Simulation summary

[MACE-MPA-0 (machine-learned potential)] HgCd2S2Se [P3m1]: formation enthalpy = -0.48 eV/atom
[r²SCAN] monoclinic GeP, nanosheet, 1-layer: calculated minimum direct energy gap = 2.170 eV; vs experimental value: bulk GeP (C2/m): band gap 0.9 eV
[GGA-PBE] rock-salt PbTe: compression modulus = 39 GPa; vs experimental value: bulk modulus 41 GPa (cubic, polycrystal, 293 K)
[PBE+D3(BJ)] Mg4TeSSe2 [I-42m]: atomic volume = 26.4 Å³/atom